Simulation summary

[r2SCAN+U shifted to the HSE06 gap] InCrCl2F (space group P4/mmm): long-wavelength index of refraction = 2.12, high-frequency dielectric constant = 4.48, n at 589 nm = 2.27, birefringence Δn at long wavelengths = 0.108, Δn(589 nm) = 0.186, direct-transition absorption onset at α = 1 × 10⁴ cm⁻¹ = 2.44 eV
[r2SCAN shifted to the HSE06 gap] La4Ti3O8S4 (space group C2): long-wavelength index of refraction = 2.41, high-frequency dielectric constant = 5.82, n at 589 nm = 2.55, birefringence Δn at long wavelengths = 0.122, Δn(589 nm) = 0.163, direct-transition absorption onset at α = 1 × 10⁴ cm⁻¹ = 2.87 eV
[r2SCAN+U shifted to the HSE06 gap] CoRuF5 (space group C2/c): long-wavelength index of refraction = 1.68, high-frequency dielectric constant = 2.84, n at 589 nm = 1.72, birefringence Δn at long wavelengths = 0.054, Δn(589 nm) = 0.057, direct-transition absorption onset at α = 1 × 10⁴ cm⁻¹ = 2.70 eV
[r2SCAN+rVV10 shifted to the HSE06 gap] Li2CaIrCl8 (space group P-1): long-wavelength index of refraction = 2.04, high-frequency dielectric constant = 4.16, n at 589 nm = 1.64, birefringence Δn at long wavelengths = 0.294, Δn(589 nm) = 0.605, direct-transition absorption onset at α = 1 × 10⁴ cm⁻¹ = 1.57 eV
[r2SCAN+U shifted to the HSE06 gap] Ra2GdUO6 (space group Fm-3m): long-wavelength index of refraction = 2.00, high-frequency dielectric constant = 4.02, n at 589 nm = 2.04, Abbe number V_d = 38, direct-transition absorption onset at α = 1 × 10⁴ cm⁻¹ = 5.38 eV, calculated onset–gap separation (E_onset − E_gap) = 1.31 eV
[r2SCAN shifted to the HSE06 gap] GdCu2ScO4 (space group P-3m1): long-wavelength index of refraction = 2.15, high-frequency dielectric constant = 4.63, n at 589 nm = 2.25, birefringence Δn at long wavelengths = 0.141, Δn(589 nm) = 0.181, Abbe number V_d = 15
[r2SCAN shifted to the HSE06 gap] K4TcO4 (space group C2/m): long-wavelength index of refraction = 1.86, high-frequency dielectric constant = 3.45, n at 589 nm = 1.94, birefringence Δn at long wavelengths = 0.209, Δn(589 nm) = 0.286, direct-transition absorption onset at α = 1 × 10⁴ cm⁻¹ = 2.17 eV
[r2SCAN+rVV10 shifted to the HSE06 gap] C3H12N12O3 (space group P-1): long-wavelength index of refraction = 1.71, high-frequency dielectric constant = 2.92, n at 589 nm = 1.74, birefringence Δn at long wavelengths = 0.248, Δn(589 nm) = 0.285, Abbe number V_d = 27
[r2SCAN+rVV10 shifted to the HSE06 gap] YCuSnTe3 (space group Pnma): long-wavelength index of refraction = 3.70, high-frequency dielectric constant = 13.7, n at 589 nm = 5.12, birefringence Δn at long wavelengths = 0.128, Δn(589 nm) = 0.144, direct-transition absorption onset at α = 1 × 10⁴ cm⁻¹ = 1.81 eV
[r2SCAN+U shifted to the HSE06 gap] SrCoP2O7 (space group P21/c): long-wavelength index of refraction = 1.65, high-frequency dielectric constant = 2.73, n at 589 nm = 1.67, birefringence Δn at long wavelengths = 0.012, Δn(589 nm) = 0.012, Abbe number V_d = 69
[r2SCAN+rVV10 shifted to the HSE06 gap] Ba3NCl3 (space group C2/m): long-wavelength index of refraction = 1.88, high-frequency dielectric constant = 3.55, n at 589 nm = 1.96, birefringence Δn at long wavelengths = 0.135, Δn(589 nm) = 0.181, direct-transition absorption onset at α = 1 × 10⁴ cm⁻¹ = 2.98 eV
[r2SCAN+rVV10 shifted to the HSE06 gap] C12H20N10O6Zn (space group P-1): long-wavelength index of refraction = 1.72, high-frequency dielectric constant = 2.94, n at 589 nm = 1.75, birefringence Δn at long wavelengths = 0.396, Δn(589 nm) = 0.449, Abbe number V_d = 24
[r2SCAN+rVV10 shifted to the HSE06 gap] Cs2Li4SbAs (space group Pmm2): long-wavelength index of refraction = 2.44, high-frequency dielectric constant = 5.96, n at 589 nm = 2.97, birefringence Δn at long wavelengths = 0.074, Δn(589 nm) = 0.345, direct-transition absorption onset at α = 1 × 10⁴ cm⁻¹ = 2.00 eV
[r2SCAN+rVV10 shifted to the HSE06 gap] Rb2ThCl8 (space group C2/m): long-wavelength index of refraction = 1.69, high-frequency dielectric constant = 2.86, n at 589 nm = 1.73, birefringence Δn at long wavelengths = 0.248, Δn(589 nm) = 0.288, Abbe number V_d = 28
[r2SCAN+U shifted to the HSE06 gap] FrCoO2 (space group Cmcm): long-wavelength index of refraction = 1.82, high-frequency dielectric constant = 3.32, n at 589 nm = 1.88, birefringence Δn at long wavelengths = 0.327, Δn(589 nm) = 0.383, Abbe number V_d = 21
[r2SCAN+rVV10 shifted to the HSE06 gap] C22H26Br2N2O2 (space group P-1): long-wavelength index of refraction = 1.79, high-frequency dielectric constant = 3.22, n at 589 nm = 1.85, birefringence Δn at long wavelengths = 0.411, Δn(589 nm) = 0.470, Abbe number V_d = 18
[r2SCAN shifted to the HSE06 gap] NaLiZrSe3 (space group P21/m): long-wavelength index of refraction = 2.56, high-frequency dielectric constant = 6.55, n at 589 nm = 3.14, birefringence Δn at long wavelengths = 0.321, Δn(589 nm) = 1.061, direct-transition absorption onset at α = 1 × 10⁴ cm⁻¹ = 2.10 eV
[r2SCAN shifted to the HSE06 gap] Sr4SnO6 (space group R-3c): long-wavelength index of refraction = 1.86, high-frequency dielectric constant = 3.47, n at 589 nm = 1.89, birefringence Δn at long wavelengths = 0.022, Δn(589 nm) = 0.023, Abbe number V_d = 39
[r2SCAN+rVV10 shifted to the HSE06 gap] GaSbTe3 (space group P21/m): long-wavelength index of refraction = 4.10, high-frequency dielectric constant = 16.8, n at 589 nm = 5.29, birefringence Δn at long wavelengths = 0.311, Δn(589 nm) = 1.048, direct-transition absorption onset at α = 1 × 10⁴ cm⁻¹ = 0.72 eV
[r2SCAN shifted to the HSE06 gap with spin–orbit coupling] Cs2BaPbF6 (space group Fm-3m): long-wavelength index of refraction = 1.57, high-frequency dielectric constant = 2.46, n at 589 nm = 1.59, Abbe number V_d = 42, direct-transition absorption onset at α = 1 × 10⁴ cm⁻¹ = 5.50 eV, calculated onset–gap separation (E_onset − E_gap) = 0.06 eV
[r2SCAN shifted to the HSE06 gap] Na4Zr2TiO4(CO3)4 (space group C2/c): long-wavelength index of refraction = 1.78, high-frequency dielectric constant = 3.18, n at 589 nm = 1.81, birefringence Δn at long wavelengths = 0.098, Δn(589 nm) = 0.102, Abbe number V_d = 38
[r2SCAN+rVV10 shifted to the HSE06 gap] NaLiAc2Te4 (space group P2/m): long-wavelength index of refraction = 2.54, high-frequency dielectric constant = 6.47, n at 589 nm = 2.82, birefringence Δn at long wavelengths = 0.074, Δn(589 nm) = 0.094, direct-transition absorption onset at α = 1 × 10⁴ cm⁻¹ = 2.73 eV
[r2SCAN shifted to the HSE06 gap] CaPdF6 (space group P-31c): long-wavelength index of refraction = 1.65, high-frequency dielectric constant = 2.71, n at 589 nm = 1.68, birefringence Δn at long wavelengths = 0.018, Δn(589 nm) = 0.019, Abbe number V_d = 33
[r2SCAN shifted to the HSE06 gap] alpha-Pb3V2O8 (space group C2): long-wavelength index of refraction = 2.24, high-frequency dielectric constant = 5.03, n at 589 nm = 2.33, birefringence Δn at long wavelengths = 0.125, Δn(589 nm) = 0.146, Abbe number V_d = 21
[r2SCAN+rVV10 shifted to the HSE06 gap] Bi2Se2IBr (space group P3m1): long-wavelength index of refraction = 3.02, high-frequency dielectric constant = 9.13, n at 589 nm = 3.51, birefringence Δn at long wavelengths = 0.201, Δn(589 nm) = 0.386, direct-transition absorption onset at α = 1 × 10⁴ cm⁻¹ = 1.84 eV
[r2SCAN shifted to the HSE06 gap] clinopyroxene-type LiVO3: long-wavelength index of refraction = 2.01, high-frequency dielectric constant = 4.05, n at 589 nm = 2.07, birefringence Δn at long wavelengths = 0.154, Δn(589 nm) = 0.159, Abbe number V_d = 23
[r2SCAN+U shifted to the HSE06 gap] KVO(AsO4) (space group Pna21): long-wavelength index of refraction = 1.83, high-frequency dielectric constant = 3.36, n at 589 nm = 1.88, birefringence Δn at long wavelengths = 0.068, Δn(589 nm) = 0.084, Abbe number V_d = 20
[r2SCAN+U shifted to the HSE06 gap] AlCrF5 (space group Immm): long-wavelength index of refraction = 1.42, high-frequency dielectric constant = 2.02, n at 589 nm = 1.43, birefringence Δn at long wavelengths = 0.011, Δn(589 nm) = 0.011, Abbe number V_d = 88
[r2SCAN shifted to the HSE06 gap with spin–orbit coupling] PbSeO3 (space group P21/c): long-wavelength index of refraction = 2.11, high-frequency dielectric constant = 4.44, n at 589 nm = 2.17, birefringence Δn at long wavelengths = 0.065, Δn(589 nm) = 0.065, Abbe number V_d = 23 [measured: PbSeO3 (P21/m): refractive index 2.14 (mineral optics)]
[r2SCAN shifted to the HSE06 gap] PdAsO4 (space group C2/c): long-wavelength index of refraction = 2.31, high-frequency dielectric constant = 5.35, n at 589 nm = 3.00, birefringence Δn at long wavelengths = 0.652, Δn(589 nm) = 1.481, direct-transition absorption onset at α = 1 × 10⁴ cm⁻¹ = 1.63 eV
[r2SCAN shifted to the HSE06 gap] La3NiSiS7 (space group P1): long-wavelength index of refraction = 2.40, high-frequency dielectric constant = 5.78, n at 589 nm = 2.60, birefringence Δn at long wavelengths = 0.031, Δn(589 nm) = 0.165, direct-transition absorption onset at α = 1 × 10⁴ cm⁻¹ = 2.23 eV
[r2SCAN shifted to the HSE06 gap] GdH3 (space group P63/mmc): long-wavelength index of refraction = 2.62, high-frequency dielectric constant = 6.84, n at 589 nm = 3.02, birefringence Δn at long wavelengths = 0.120, Δn(589 nm) = 0.052, direct-transition absorption onset at α = 1 × 10⁴ cm⁻¹ = 2.22 eV